Within r2SCAN+U, NiMn2OsO6 in P21/c is found to have an enthalpy of formation of -1.54 eV/atom.
Within r2SCAN, MnCuH2 in P4/mmm is found to have an atomic volume of 8.0 Å³/atom.
(NH4)2KMoF6 in Fm-3m was studied in r2SCAN, where its enthalpy of formation equals -1.54 eV/atom.
Within r2SCAN, LiGa2O3(OH) in Pm is found to have an atomic volume of 9.0 Å³/atom.
Within r2SCAN, BaMnGe in P4/nmm is found to have a maximum local magnetic moment of 4.09 μ_B, a saturation magnetization of 0.00 T, a spin polarization ratio at the Fermi energy (absolute value) of 0.0 % and a ferromagnetic stabilization energy relative to the lowest competing magnetic order of -233 meV per magnetic atom. Experimentally, it has an ordered moment of 3.7 μB (for Mn, by neutron diffraction).
CsTe2O6 in R-3m was studied in PBE, where its calculated E_gap equals 0.39 eV. Experimentally, it has a band gap of 1.36 eV (powder, diffuse reflectance).
CrVO(PO4) in C2/c was studied in r2SCAN+U, where its net magnetic moment μ equals 0.00 Bohr magnetons per atom.
cubic vacancy-ordered double perovskite rubidium hexaiodostannate(IV) was studied in r2SCAN+rVV10, where its modulus of rigidity equals 7 GPa and its Young modulus equals 18 GPa.
Within a test of r2SCAN+U+rVV10's magnetic order (no splitting calculated), caesium nickel bromide in P6_3/mmc is found to have an average altermagnetic spin splitting (HSE06) of 0.000 eV.
Within r2SCAN+U, Sr4Fe3SnO12 in R-3 is found to have a crystal density of 5.76 g cm⁻³, an E_hull (compound itself excluded from the hull) of 34 meV per atom and a DOS at the Fermi level of 0.12 per eV per atom.
GdPtAs in P63/mmc was studied in r2SCAN, where its maximum local magnetic moment equals 7.06 μ_B, its saturation magnetization equals 1.34 T, its spin polarization ratio at the Fermi energy (absolute value) equals 34 % and its ferromagnetic stabilization energy relative to the lowest competing magnetic order equals 9 meV per magnetic atom.
ordered PaGe2.25Si0.75 in P4/mmm was studied in r2SCAN, where its net magnetic moment μ equals 0.00 Bohr magnetons per atom.
Cs2CaSi4 in P21/m was studied in r2SCAN, where its atomic volume equals 32.3 Å³/atom.
Cs3SbS3 in R3m was studied in G0W0@r2SCAN, before the exciton, where its one-shot GW bandgap before subtracting the exciton binding energy equals 4.36 eV.
MnCrTe2I in Pnma was studied in r2SCAN+rVV10, where its atomic volume equals 27.3 Å³/atom.
Within r2SCAN+rVV10, Ba3Tb2O5I2 in I4/mmm is found to have a modulus of rigidity of 30 GPa and a Young modulus of 75 GPa.
Within HSE06, Pb2SeCl2 in P-3m1 is found to have a calculated direct gap E_g^dir of 2.25 eV.
RaSr2Br6 in P-3m1 was studied in HSE06, where its calculated E_gap equals 5.30 eV.
Within r2SCAN+rVV10 with independent particles and HSE06's gap, at long wavelengths, PdSeS in P2_1 (gap: HSE06, wavelength: 2000, thickness: 500) is found to have an index of refraction n(λ → ∞) at the independent-particle level of 3.33 and a long-wavelength birefringence in the independent-particle approximation of 0.908.
Within r2SCAN+rVV10, TlWF6 in R-3 is found to have an atomic volume of 15.2 Å³/atom.
Mn2TcF6 in P-31m was studied in r2SCAN+U, where its maximum local magnetic moment equals 4.26 μ_B, its saturation magnetization equals 0.46 T and its ferromagnetic stabilization energy relative to the lowest competing magnetic order equals -39 meV per magnetic atom.
Within r2SCAN+U, FeTiSiO5 in C2/c is found to have a crystal density of 3.86 g cm⁻³ and an E_hull (compound itself excluded from the hull) of 16 meV per atom.
Within r2SCAN, Ti2SiO5 in I4_1/amd is found to have an enthalpy of formation of -3.09 eV/atom.
Within r2SCAN, La3NiO6 in P2/m is found to have a calculated direct gap E_g^dir of 1.00 eV.
mercury(II) chromate in Cmcm was studied in r2SCAN+U, where its crystal density equals 5.84 g cm⁻³. Experimentally, HgCrO4 (monoclinic) has a density of 6.06 g/cm³ (298 K).
Within r2SCAN, Gd(TeO3)F in P2_1/m is found to have a calculated E_gap of 3.57 eV.
D03 YMg3 was studied in PBE, where its crystal density equals 2.74 g cm⁻³, its E_hull (compound itself excluded from the hull) equals -14 meV per atom, its E_coh equals 2.26 eV/atom and its DOS at the Fermi level equals 0.51 per eV per atom.
K2OsI6 in I4/mmm was studied in r2SCAN+rVV10, where its maximum local magnetic moment equals 1.21 μ_B, its saturation magnetization equals 0.00 T and its ferromagnetic stabilization energy relative to the lowest competing magnetic order equals -26.9 meV per magnetic atom.
Within r2SCAN, Cu6CrO8Br in Fm-3m is found to have an atomic volume of 11.3 Å³/atom.
Within r2SCAN+rVV10, Y3BiO4Cl4 in R3m is found to have a bulk modulus of 40 GPa.
Within HSE06, Cu2SiSe3 in Cc is found to have a calculated direct gap E_g^dir of 1.40 eV.
Within r2SCAN, VCoNi2 in Cmcm (non-spin-polarized) is found to have a crystal density of 8.80 g cm⁻³, an E_coh of 4.81 eV/atom and a DOS at the Fermi level of 0.37 per eV per atom.